Q: What does HSE03 give for Pb6S3SeTe2 in C2/m, monoclinic?
A: The calculated minimum direct band gap is 0.887 eV.

Task: estimate the PBE0 result for FeSi-type ruthenium monosilicide (under biaxial strain of -1.5% in the (001) plane) (remark: doubtful: the step to a band edge, which was taken from another method's bands, may not hold here).
Answer: calculated minimum direct band gap 1.549 eV
When unstrained RuSi (P213) is measured, the band gap is 0.26 eV (electrical transport).